Simulation summary

- orthorhombic lithium manganese(III) oxide (Pmmn, orthorhombic): harmonic phonons (r2SCAN+U, with PBEsol+U's Born charges) softest zone-centre optic mode frequency (r²SCAN+U, negative when imaginary) 94 cm⁻¹, ω_max(Γ) (r2SCAN+U, no LO-TO splitting) 658 cm⁻¹, r2SCAN+U frequency of the lowest cell-doubling zone-boundary phonon (imaginary modes listed as negative) 84 cm⁻¹, largest imaginary phonon frequency (r2SCAN+U, reported as negative, 0 if none) 0 cm⁻¹, highest r2SCAN+U phonon frequency 729 cm⁻¹, mean phonon wavenumber at the r²SCAN+U level 363 cm⁻¹ [experiment: highest zone-centre phonon = 657 cm⁻¹ (powder, Raman)]
- rhombohedral MgNi4O8 (R-3m, rhombohedral): harmonic phonons (r2SCAN+U, with PBEsol+U's Born charges) softest zone-centre optic mode frequency (r²SCAN+U, negative when imaginary) 182 cm⁻¹, mean phonon wavenumber at the r²SCAN+U level 442 cm⁻¹, zero-point vibrational energy (ZPVE) calculated with r2SCAN+U 82.2 meV atom⁻¹, highest r2SCAN+U phonon frequency 683 cm⁻¹, harmonic CV per unit volume at 298 K from r2SCAN with a Hubbard U correction 2.726 MJ/(m³·K)
- cubic NaLuCu6O8 (Pm-3, cubic): harmonic phonons (r2SCAN+U, with PBEsol+U's Born charges) softest zone-centre optic mode frequency (r²SCAN+U, negative when imaginary) 132 cm⁻¹, ω_max(Γ) (r2SCAN+U, no LO-TO splitting) 588 cm⁻¹, r2SCAN+U frequency of the lowest cell-doubling zone-boundary phonon (imaginary modes listed as negative) 47 cm⁻¹, largest imaginary phonon frequency (r2SCAN+U, reported as negative, 0 if none) 0 cm⁻¹, highest r2SCAN+U phonon frequency 606 cm⁻¹, mean phonon wavenumber at the r²SCAN+U level 321 cm⁻¹
- monoclinic CaFe3Si4O12 (C2, monoclinic): harmonic phonons (r2SCAN+U, with PBEsol+U's Born charges) softest zone-centre optic mode frequency (r²SCAN+U, negative when imaginary) -77 cm⁻¹, ω_max(Γ) (r2SCAN+U, no LO-TO splitting) 1040 cm⁻¹, r2SCAN+U frequency of the lowest cell-doubling zone-boundary phonon (imaginary modes listed as negative) -314 cm⁻¹, largest imaginary phonon frequency (r2SCAN+U, reported as negative, 0 if none) -314 cm⁻¹, highest r2SCAN+U phonon frequency 1121 cm⁻¹
- Al2VO5 (Cmcm): harmonic phonons (r2SCAN+U, with PBEsol+U's Born charges) softest zone-centre optic mode frequency (r²SCAN+U, negative when imaginary) 126 cm⁻¹, ω_max(Γ) (r2SCAN+U, no LO-TO splitting) 912 cm⁻¹, r2SCAN+U frequency of the lowest cell-doubling zone-boundary phonon (imaginary modes listed as negative) 67 cm⁻¹, largest imaginary phonon frequency (r2SCAN+U, reported as negative, 0 if none) 0 cm⁻¹, highest r2SCAN+U phonon frequency 923 cm⁻¹, mean phonon wavenumber at the r²SCAN+U level 453 cm⁻¹
- orthorhombic TiV2O4 (Cmmm, orthorhombic): harmonic phonons (r2SCAN+U, with PBEsol+U's Born charges) softest zone-centre optic mode frequency (r²SCAN+U, negative when imaginary) 69 cm⁻¹, ω_max(Γ) (r2SCAN+U, no LO-TO splitting) 571 cm⁻¹, r2SCAN+U frequency of the lowest cell-doubling zone-boundary phonon (imaginary modes listed as negative) -29 cm⁻¹, largest imaginary phonon frequency (r2SCAN+U, reported as negative, 0 if none) -29 cm⁻¹, highest r2SCAN+U phonon frequency 627 cm⁻¹